Formula & Symmetry & Case & experiment & Functional & Result \\
\hline
Ca$_4$PtAu & C2/c & (001) surface plane, 5.5 Å film & - & r2SCAN meta-GGA & surface energy 0.67 J/m2 \\
AgCd$_2$GaSe$_4$ & Cm & (010) surface plane, 8.4 Å film & bulk AgCd2GaSe4 (Pmn21): band gap 1.7 eV (293 K, optical absorption edge) & HSE03 & theoretical band gap 1.87 eV \\